revTPSS run on Ba₆ZrSe₂S₆ (Fm-3m) (remark: doubtful: it includes the strain energy of another functional's geometry) finished: formation energy = -2.07 eV per atom
OFR2 run on NiPt₂Co (P4/mmm) (remark: doubtful: it includes the strain energy of another functional's geometry) finished: energy of mixing from Ni3Co and Pt3Co in the Pm-3m structure = -39.66 meV/atom
PBEsol run on Cu₂B₂S₃Se (C2) finished: lowest optical phonon at the zone centre (negative if imaginary) = 86.13 cm⁻¹, mean electronic relative permittivity = 9.041, long-wavelength refractive index (mean over directions) = 3.007
PBEsol run on AuCNS (Pnnm) finished: highest zone-centre vibration of the computed cell = 2150 cm⁻¹
LDA run on Al₆C₃Te₂S (C2) (remark: doubtful: it includes the strain energy of another functional's geometry) finished: formation energy = -0.19 eV per atom
LDA run on 3R-MoSSe (R3m), -1.5% biaxial strain in the (0001) plane finished: theoretical band gap = 0.80 eV; vs experiment: MoSSe (Janus 1H monolayer, P3m1): optical gap = 1.75 eV (monolayer, 77 K, photoluminescence)
TM run on TaWMoSi₆ (Fmm2) finished: formation energy = -0.60 eV per atom
PET-OMat-S (machine-learned potential) run on ZrV₂CN₂ (Imm2) finished: formation energy = -1.01 eV per atom
r2SCAN+SOC run on LiY2Ag (P4/mmm) finished: volume = 24.8 Å³ per atom
r2SCAN run on BaPbLu4O8 (Amm2), +1.5% biaxial strain in the (001) plane finished: mean electronic relative permittivity = 4.521, long-wavelength refractive index (mean over directions) = 2.126
HSE06 run on Ta₂V (I4/mmm), on the lattice of Ta2Nb finished: theoretical band gap = 0.00 eV
PBEsol run on PTeS (C2/m) (remark: doubtful: the cell is unstable against strain in DFT) finished: shear modulus (Hill average) = 13.47 GPa, Young's modulus (Hill average) = 34.93 GPa, Poisson's ratio (Hill average) = 0.296, longitudinal speed of sound in a polycrystal = 3.262 km/s, transverse speed of sound in a polycrystal = 1.754 km/s, elastic Debye temperature = 201.8 K